DFT results

## GaAl3N3P [Amm2], at 6 GPa
HSE12s results
calculated band gap Eg: 0.29 eV

## Hg2Be3S4Se [R3m]
TPSSh results
calculated band gap Eg: 0.17 eV

## Cd3SeC3 [P-6m2], on the lattice of Ca3SeC3
vdW-DF3-opt2 results
calculated band gap Eg: 0.00 eV

## GePSe [P1̄, #2]
HSE06+D3(BJ) results
calculated band gap Eg: 1.02 eV

## PbZn3S2Te2 [R3m], on the lattice of CdZn3S2Te2
hybrid DFT (HSE06) results
calculated band gap Eg: 1.26 eV

## Au3TaSeTe3 [R3m]
GW (G0W0 from HSE06) results
calculated band gap Eg: 1.70 eV

## molybdenum(VI) oxide (MoO₃) [P4̄2₁m, #113]
SG4 results
calculated band gap Eg: 1.11 eV
experiment: MoO3 (Pnma): band gap 3.1 eV (n-type)

## calcium magnesium bismuth iodide CaMgBiI [R3̄m, #166]
rVV10 results
calculated band gap Eg: 1.31 eV

## scandium zinc aluminum germanide Sc₃ZnAl₃Ge₂ [P6̄2m, #189]
hybrid DFT (HSE06) results
calculated band gap Eg: 0.00 eV

## barium strontium zirconium oxide BaSrZr₂O₆ [P6̄m2, #187]
hybrid DFT (HSE06) results
calculated band gap Eg: 4.70 eV

## MgAu₂Al intermetallic [P4/mmm, #123]
LAK results
calculated band gap Eg: 0.00 eV

## magnesium vanadium oxide MgVO₂ [C2/m, #12], under uniaxial strain of -1% in the [100] direction
AM05+SOC results
calculated band gap Eg: 0.00 eV

## calcium zinc oxide CaZnO₂ [Cmcm, #63]
r2SCANh results
calculated band gap Eg: 3.68 eV

## CsKMg2Sb2 [P4mm]
DFT (r2SCAN) results
calculated band gap Eg: 1.49 eV

## ScS [P-6m2]
DFT-LDA results
calculated band gap Eg: 0.00 eV
experiment: ScS (Fm-3m): band gap 0 eV (metallic, no gap)

## SrPbTeO₆ [P312, #149]
TASK results
calculated band gap Eg: 2.95 eV